{"compound": "MnB4", "space_group": "Pnnm, #58", "system": "uniaxial [100] strain of +2.25%", "experiment": "unstrained MnB4 (C2/m): volume = 7.33 Å³/atom (diffraction)", "method": "r2SCAN", "average volume per atom [Å³/atom]": 7.3}